DFT results

compound	space group	measured	theory	remark	result
LiYF4	I41/a	band gap 10.3 eV (scheelite, single crystal)	hybrid DFT (HSE06)	-	calculated E_gap 10.29 eV
B2 RuGa	Pm-3m	a = 3.01 Å (CsCl type)	r2SCAN+rVV10	-	length of lattice vector a 2.990 angstrom
B20 CrSi	-	-	MS2	-	magnetic moment per atom 0.56 μ_B/atom
AlSb	F-43m	shear modulus 33 GPa (polycrystal, 298 K), Young's modulus 83 GPa (polycrystal, 298 K), Poisson's ratio 0.268 (isotropic average of measured elastic constants), C11 87.69 GPa (single crystal, 298 K), C12 43 GPa	revPBE	-	G_iso 28.9 GPa; Young's modulus (isotropic average) 72.0 GPa; isotropic Poisson's ratio 0.245; elastic tensor component C11 74.5 GPa; elastic tensor component C12 33.2 GPa; elastic tensor component C13 33.2 GPa
CsCl-type TmCd	No. 221	-	r2SCAN0	-	elastic tensor component C33 96.9 GPa; elastic tensor component C44 60.1 GPa; elastic tensor component C66 60.1 GPa
tetragonal Na3SbS4	-	-	LAK	-	calculated smallest valence-to-conduction band separation at the same k-point 2.64 eV
covellite CuS	No. 194	CuS (hexagonal covellite, P63/mmc): highest zone-centre phonon 471 cm⁻¹ (film, Raman spectroscopy)	revPBE+D3	without LO-TO splitting	ω_max(Γ) 465 1/cm
cubic CoO	No. 225	refractive index 2.33 (B1, at 589 nm)	PBE0	of the electrons alone, at long wavelengths	optical index n 2.21; optical anisotropy Δn 0.000
rutile ZnF2	-	refractive index 1.497 (rutile, single crystal)	PBE+D3	of the electrons alone, at long wavelengths	optical index n 1.60; optical anisotropy Δn 0.0351
stannite Cu2CdSnSe4	-	-	r2SCAN+D3	-	enthalpy of formation -0.43 eV/atom
spinel CuV2S4	-	-	rVV10	-	mean atomic volume 17.4 A^3/atom
γ-TiAl	P4/mmm	formation enthalpy -72.7 kJ/mol	optB86b-vdW	-	enthalpy of formation -0.41 eV/atom